Simulation summary

Formula	Symmetry	System	expt.	Method	Remark	Result
BaSrCl4	P4/mmm	-	-	HSE06	doubtful	directional harmonic mean hole mass ⟨1/mh*⟩⁻¹ 1.113 m_0
VAu4	C2/m	sheared by +1.2% between the [010] and [100] axes	unstrained VAu4 (I4/m): saturation moment per atom = 0.2013 μB (pulsed-field magnetization)	PBEsol	-	net magnetic moment μ 0.0 μB per atom
Mg2TaN3	Cmce	-	-	HSE06	-	theoretical bandgap energy 2.5 eV
Ag2Pt2Ga	Immm	on the lattice of Mg2Pt2Ga	-	mBEEF	-	density of states N(E) averaged over approximately EF ± 0.2 eV 0.240 states/eV per atom
MgCd3Zn2O6	Cm	-	-	PBEsol	doubtful: the gap is so narrow that the bands may be inverted	me* 0.09 m_0
Zn2SSe	Pmmn	-	-	r2SCAN	doubtful	density of states N(E) averaged over approximately EF ± 0.2 eV 0.140 states/eV per atom
NbPd	P2/m	-	-	r2SCAN	-	theoretical bandgap energy 0.0 eV
Ag3AsO3	R3c	+0.75% (0001) biaxial strain	-	LDA	-	volume per atom 13 Å³/atom
Ag2CeN2	P-3m1	-	-	HSE06	doubtful	theoretical Eg (direct) 0.899 eV
HfGaS2	R-3m	-	-	PBEsol	-	ΔHf -1.1 eV per atom
Fe6IrSi	R-3m	same cell size and shape as Fe6IrGa	-	HSE12	-	density of states N(E) averaged over approximately EF ± 0.2 eV 0.171 states/eV per atom; spin polarization near EF 30.21 %; maximum spin magnetic moment on a single atom 3.429 μ_B
In4AlN5	Cm	-	-	HSE06	-	theoretical bandgap energy 1.2 eV
AgSbTe2	Amm2	-	AgSbTe2 (alloy, Fm-3m): optical gap = 0.38 eV (295 K, infrared diffuse reflectance onset)	HSE12	-	theoretical bandgap energy 0.0 eV
Zr6C3N2	C2/m	-	-	BEEF-vdW	doubtful: it includes the strain energy of another functional's geometry	ΔHf -1.2 eV per atom
ZnGeS3	R-3	-	-	r2SCAN	-	me* 0.16 m_0
Ag4CuIn3	P2/m	-	-	PET-OMat-S (machine-learned potential)	-	bulk modulus B0 65 GPa
CaSiF6	R-3	-	-	HSE06	-	volume per atom 15 Å³/atom
BaCu2InSe3S	Cm	uniaxial ε_[010] = -4.5%, ε⊥ = 0	-	PET-MAD-S 1.6 (machine-learned potential)	-	strain energy 16.39 meV per atom; σ_uniaxial (tensile > 0) -4.960 GPa
ZrPdGe	P6_3mc	-	-	HSE06	-	volume per atom 18 Å³/atom
changchengite (IrBiS)	-	ε_[001] = -2.4%, uniaxial	-	r2SCAN+D3(BJ)+SOC	-	me* 0.38 m_0
Al3S4	C2/m	-	-	r2SCAN	-	volume per atom 18 Å³/atom
WNb2Ge2Si4	C2/m	+3% uniaxial strain along [001], other dimensions held	-	LAK	-	density of states N(E) averaged over approximately EF ± 0.2 eV 0.260 states/eV per atom
C16H4Br4N4	P-1	-	-	HSE06+D3	-	theoretical Eg (direct) 2.324 eV
Mg4Zr4Pd7Pt	Cm	-	-	optPBE-vdW	doubtful: it includes the strain energy of another functional's geometry	ΔHf -0.7 eV per atom